DFT results

Task: estimate the HSE result for Ca2CdAs2 (space group Cmc21).
Answer: calculated smallest valence-to-conduction band gap at the same k-point 1.556 eV
Experimentally, it has a band gap of 1.0 eV (UV/vis absorption).